{"formula": "samarium orthoferrite (SmFeO3)", "sg": "R3c", "xc": "DFT-HSE06", "remark": "4f levels left out", "theoretical E_gap [eV]": 3.82, "observed": "SmFeO3 (Pnma): optical gap 2.06 eV"}
{"formula": "Y11Ni4In9", "sg": "Cmmm", "xc": "DFT-r2SCAN", "theoretical E_gap [eV]": 0.00}
{"formula": "Zn2SiSe4", "sg": "I-4", "xc": "DFT-HSE06", "theoretical E_gap [eV]": 2.77}
{"formula": "Fr2Nd2MgCdPo6", "sg": "Amm2", "xc": "DFT-HSE06", "remark": "4f levels left out", "theoretical E_gap [eV]": 1.78}
{"formula": "Sb2Se2S", "sg": "P-3m1", "xc": "DFT-HSE06", "theoretical E_gap [eV]": 0.39, "observed": "Sb2Se2S (alloy, Pnma): band gap 1.25 eV (nanostructure, optical absorption)"}
{"formula": "FeO2", "sg": "P42/mnm", "xc": "revTPSS", "theoretical E_gap [eV]": 0.16}
{"formula": "perovskite MgGeO3", "sg": "Pnma", "xc": "DFT-HSE06", "theoretical E_gap [eV]": 4.99, "observed": "MgGeO3 (Pbca): optical gap 5.68 eV (polycrystal, 295 K, diffuse reflectance)"}
{"formula": "TmPtScO5", "sg": "Cm", "xc": "DFT-r2SCAN", "remark": "4f levels left out", "theoretical E_gap [eV]": 2.22}
{"formula": "bismuth uranate (Bi2UO6)", "sg": "Pca2_1", "xc": "DFT-r2SCAN", "theoretical E_gap [eV]": 2.07}
{"formula": "KPO3", "sg": "Pbcm", "case": "no spin", "xc": "r2SCAN0", "theoretical E_gap [eV]": 8.67}
{"formula": "WSbO5", "sg": "P2_1", "xc": "r2SCAN+rVV10", "theoretical E_gap [eV]": 1.37}
{"formula": "SrSiF6", "sg": "R-3m", "xc": "PBE0", "theoretical E_gap [eV]": 10.71}
{"formula": "BaAg2MnO6", "sg": "P-1", "xc": "r2SCAN+U", "theoretical E_gap [eV]": 0.59}
{"formula": "KTlBiF6", "sg": "P2_1/c", "case": "start: HSE06", "xc": "GW (G0W0 from HSE06)", "theoretical E_gap [eV]": 5.02}
{"formula": "NiAl2SiO6", "sg": "R3", "xc": "DFT-HSE06", "theoretical E_gap [eV]": 5.70}
{"formula": "Nb2MoSi2", "sg": "P4/mbm", "xc": "DFT-r2SCAN", "theoretical E_gap [eV]": 0.00}
{"formula": "Ni2Al2O5", "sg": "Pmma", "xc": "r2SCAN+U", "theoretical E_gap [eV]": 3.40}
{"formula": "Bi2IrTe5", "sg": "P-1", "xc": "r2SCAN+rVV10", "theoretical E_gap [eV]": 0.36}
{"formula": "FeIn2SiSe6", "sg": "C2", "xc": "r2SCAN+rVV10", "theoretical E_gap [eV]": 0.47}
{"formula": "SrLa3Y3HfO12", "sg": "P1", "xc": "DFT-HSE06", "theoretical E_gap [eV]": 6.11}
{"formula": "CoScVS4", "sg": "C2/m", "xc": "r2SCAN+rVV10", "theoretical E_gap [eV]": 0.46}
{"formula": "Mn5O8", "sg": "R-3", "xc": "DFT-HSE06", "theoretical E_gap [eV]": 2.24}
{"formula": "BaPdO2", "sg": "R-3", "xc": "DFT-HSE06", "theoretical E_gap [eV]": 3.04}
{"formula": "Mn3Fe9O16", "sg": "P-4m2", "xc": "r2SCAN+U", "theoretical E_gap [eV]": 0.35}
{"formula": "Co2Al2S5", "sg": "C2", "xc": "DFT-r2SCAN", "theoretical E_gap [eV]": 0.71}
{"formula": "Ca3LaGaSb4", "sg": "P2_1/c", "xc": "DFT-r2SCAN", "remark": "without spin-orbit coupling", "theoretical E_gap [eV]": 0.00}
{"formula": "magnesium orthotellurate (Mg3TeO6)", "sg": "R3", "xc": "DFT-HSE06", "theoretical E_gap [eV]": 5.09}
{"formula": "xenotime-type scandium arsenate", "case": "without spin polarization", "xc": "r2SCAN+U", "theoretical E_gap [eV]": 4.70}
{"formula": "AgMg2(PO4)2", "sg": "P21/c", "xc": "DFT-HSE06", "theoretical E_gap [eV]": 2.15}
{"formula": "Y2BiO5", "sg": "P-1", "xc": "r2SCAN+rVV10", "theoretical E_gap [eV]": 1.28}
{"formula": "Ra2Ge", "sg": "Fm-3m", "xc": "DFT-HSE06", "theoretical E_gap [eV]": 0.00}
{"formula": "GdO2", "sg": "C2/m", "xc": "DFT-HSE06", "theoretical E_gap [eV]": 5.39}